Rb4SrO2(O2) (space group Cccm) / DFT-HSE06 / cell volume per atom 24 Å^3/atom
MgCrPt4 (space group P4/mmm), (100) surface / RPBE / oxygen adsorption energy calculated with the RPBE functional 0.10 eV / ΔE_CO* (RPBE) -1.97 eV / ΔE_O* − ΔE_CO* from RPBE 2.07 eV
MoAl3 (space group Immm), without spin polarization / DFT-r2SCAN / cell volume per atom 15 Å^3/atom [experiment: MoAl3 (Cm): volume = 15.11 Å³/atom (diffraction)]
cesium nitrate (space group Pmmn) / r2SCAN+rVV10 / crystallographic density D_x 3.87 g/cm^3 / energy above the convex hull of competing phases -148 meV per atom / E_coh per atom 3.96 eV atom⁻¹ [experiment: CsNO3 (P31): density = 3.69 g/cm³ (298 K)]
La3Mg3Ni2Al (space group P-62m), (11-20) surface plane, without spin polarization / DFT-PBEsol / surface energy 1.0 J/m^2
Al7O9N (space group C2/m) / SCAN / formation energy from the elements -3.1 eV atom⁻¹
Ag2Nb3AsS6 (space group Amm2) / DFT-r2SCAN / net magnetization 0.0 μB per atom
CaY2O2 (space group I4/mmm) / DFT-r2SCAN / net magnetization 0.0 μB per atom
Ra2InPaO6 (space group P-3m1) / DFT-r2SCAN / cell volume per atom 17 Å^3/atom
CsLaTh2O6 (space group P-3m1) / DFT-HSE06 / net magnetization 0.0 μB per atom
BeGa2SiAs4 (space group I-4) / DFT-HSE06 / net magnetization 0.0 μB per atom
Cs18Ti4O17 (space group P-1), oxygen self-interstitial (O_i) / MS2 (remark: in a cell of 39 atoms) / binding energy of a single interstitial O atom 1.28 eV / ΔV on adding one O atom 11.9 Å3
scandium tellurate (space group P321) / r2SCAN+rVV10 / formation energy from the elements -2.8 eV atom⁻¹
Ta2MoC3 (space group P63/mmc) / DFT-r2SCAN / bulk modulus B 343 GPa
CsPd2AlGe (space group P4/nmm) / r2SCAN+rVV10 / shear modulus 16 GPa / modulus of elasticity 40 GPa
Ti2SnB2 (space group P-6m2) / DFT-r2SCAN / calculated band gap 0.0 eV
Li8Cd2As2Se3 (space group R-3m) / DFT-r2SCAN / electronic contribution to the dielectric constant from r2SCAN 6.01
Cs12O3Te2 (space group Pm) / DFT-r2SCAN / net magnetization 0.0 μB per atom
PbSb2O6-type nickel antimonate / r2SCAN+U / net magnetization 0.0 μB per atom
dimanganese boride (space group Cmcm) / DFT-r2SCAN / shear modulus 132 GPa / modulus of elasticity 295 GPa
Li2PtGa (space group P63/mmc) / DFT-r2SCAN / crystallographic density D_x 7.37 g/cm^3 / E_coh per atom 3.54 eV atom⁻¹ / total DOS at the Fermi energy 0.33 per eV per atom
Ni2Ge2P (space group P21/m), (100) surface plane, without spin polarization / DFT-PBEsol / workfunction 4.5 eV
AgCuBeSiTe4 (space group P2) / HSE06+D3 / formation energy from the elements -0.2 eV atom⁻¹
ScAl7O12 (space group R3) / DFT-r2SCAN / bulk modulus B 243 GPa